Calculated properties

B2 rhodium aluminide, (110) facet, 10.6 Å film by PBE => calculated band gap 0.00 eV
lanthanum yttrium oxide (No. 156), (11-20) facet, 3.8 Å film by PBE0@PBE => calculated band gap 5.02 eV
rhombohedral chromium tribromide by SCAN => calculated band gap 2.42 eV [expt.: optical gap 1.48 eV (1.6 K, photoluminescence)]
ferroelectric LiNbO3 (R3c) by GLLB-SC => calculated band gap 6.03 eV [expt.: band gap 4.2 eV (trigonal, single crystal)]